Simulation summary

## Ga2Al2NP3 (space group #8), +2% isotropic strain within the (100) plane
r2SCAN results
electron effective mass: 0.34 m0

## LuFe2O4 (space group R-3m)
SOGGA11 results
mean atomic volume: 12.6 Å3/atom
lab value: volume 12.34 Å³/atom (diffraction)

## Ca2CoOsO6 (space group #87)
PBEsol results
density of states N(E) averaged over approximately EF ± 0.2 eV: 0.779 states/eV per atom
degree of spin polarisation around EF: -4.35 %
maximum local spin moment: 2.372 μ_B

## MgTaPdAu (space group P4mm)
PBEsol results
enthalpy of formation: -0.38 eV per atom

## TiMo3S6Te2 (space group P3m1), +1.6% biaxial strain in the (0001) plane, other dimensions held
rev-vdW-DF2 results
density of states N(E) averaged over approximately EF ± 0.4 eV: 0.252 states/eV per atom
strain energy per atom: 6.324 meV per atom
average in-plane normal stress (+ tensile, − compressive): 3.311 GPa

## LaZnAl2Ge (space group #107)
HSE06 results
density of states N(E) averaged over approximately EF ± 0.2 eV: 0.409 states/eV per atom

## EuZnGa2 (space group Cmcm)
mBEEF results
density of states N(E) averaged over approximately EF ± 0.2 eV: 0.468 states/eV per atom
degree of spin polarisation around EF: 44.53 %
maximum local spin moment: 6.710 μ_B

## CaAlCl5 (space group #15), lattice fixed to that of CaTiCl5
HISS results
calculated band gap: 5.72 eV

## Cr7Ga (space group #139)
SevenNet-0 (machine-learned potential) results
mean atomic volume: 12.0 Å3/atom

## LaBiO3 (space group #12)
PBEsol results
remark: doubtful
hole effective mass mh* harmonically averaged over directions: 2.931 m0

## LaCrCl2F4 (space group I4/mmm)
r²SCAN+rVV10 results
maximum local spin moment: 2.531 μ_B
M_orb for the most magnetic atomic species: -0.030 μ_B

## RbBeAs (space group #194)
PET-OMAD-S (machine-learned potential) results
bulk modulus B: 41 GPa